First-principles data

Cs₂BaSn₂Te₄ [C2/m, no. 12] | r²SCAN+SOC | volume: 43.1 Å3/atom
Y₂AlGaO₆ [P2₁/c, no. 14] | r2SCAN | volume: 10.6 Å3/atom
CsSnGaF₆ [P1, no. 1], -3.6% axial strain in the [001] direction | HSE06 | volume: 18.8 Å3/atom
CaPtPb₂O₆ [Cmmm, no. 65], +1.5% axial strain in the [100] direction | MACE-MPA-0 (machine-learned potential) | volume: 15.0 Å3/atom
AuSn₂ [C2/c, no. 15] | HSE03 | volume: 23.8 Å3/atom; vs experiment: AuSn2 (Pbca): volume 23.72 Å³/atom (diffraction)
LaCu₂Au [P4/mmm, no. 123] | LDA | volume: 18.8 Å3/atom
Mg₂LuNbO₆ [R3, no. 146] | SevenNet-0 (machine-learned potential) | volume: 11.8 Å3/atom
CsNaS [P-6m2, no. 187] | MS-B86bl | volume: 34.4 Å3/atom; vs experiment: CsNaS (P4/nmm): volume 30.43 Å³/atom (diffraction)
SnFCl [P4/nmm, no. 129] | HSE06 | volume: 20.0 Å3/atom; vs experiment: SnFCl (Pnma): volume 22.59 Å³/atom (diffraction)
Ba₂ZnF₆ [P-3m1, no. 164], +0.75% axial strain in the [0001] direction | LDA | volume: 13.4 Å3/atom
MgPd₂Cu [P4/mmm, no. 123] | PBEsol | volume: 14.1 Å3/atom
BeZnSn₂As₄ [I-42m, no. 121] | HSE06 | volume: 23.8 Å3/atom
SrIn₂O₄ [C2, no. 5] | MACE-MPA-0 (machine-learned potential) | volume: 16.0 Å3/atom; vs experiment: SrIn2O4 (Pnma): volume 13.10 Å³/atom (diffraction)
hcp Na | LDA | volume: 33.3 Å3/atom; vs experiment: volume 37.81 Å³/atom (5 K, diffraction)
Pd₂Au₈InSn [P-1, no. 2] | r2SCAN | volume: 17.7 Å3/atom
MgZnTe₂ [P3m1, no. 156] | optPBE-vdW | volume: 32.3 Å3/atom